Simulation summary

Crystal & Space group & System & Method & Volume [Å³ per atom] & expt. \\
\hline
LuMn4Al8 intermetallic & I4/mmm & under an applied pressure of 2 GPa & DFT (PBE) & 14.2 & - \\
HgMg2SeTe2 & I-4m2 & - & PBEsol+D3(BJ) & 30.8 & - \\
willemite-II silicon nitride & - & - & PW91 & 9.8 & Si3N4 (P63/m): volume = 10.40 Å³/atom (295 K, diffraction) \\
silicon carbide (SiC) & Pmma & - & PBE+D3 & 10.6 & SiC (24-layer polytype, R3m): volume = 10.37 Å³/atom (diffraction) \\